compound; symmetry; case; measured; method; cell volume per atom [A^3/atom]
InGaAl3N5; R3m, #160; -; -; r2SCAN; 11.6
Al7As5Sb2; R3m, #160; at 1.5 GPa; -; PBEsol; 24.0
Sc2BAlN4; P3m1, #156; -; -; PBEsol; 11.2
SO2; Ama2, #40; -; SO2 (Aea2): volume = 18.45 Å³/atom (143 K, diffraction); PBEsol; 15.2